DFT results

- Bi2In4SeTe8 (space group Cm): PBE+D3(BJ) cell volume per atom 30.8 Å³/atom
- ZnTe (space group F-43m), -2% biaxial strain in the (110) plane: PBE cell volume per atom 28.8 Å³/atom [experimental value: unstrained ZnTe (F-43m): volume 28.08 Å³/atom (diffraction)]
- TaSi3C2Ge2 (space group Cm): PBE cell volume per atom 14.4 Å³/atom
- ordered Ta0.5Nb0.5C (space group P-6m2), -1.2% biaxial strain in the (10-10) plane: PBE cell volume per atom 11.3 Å³/atom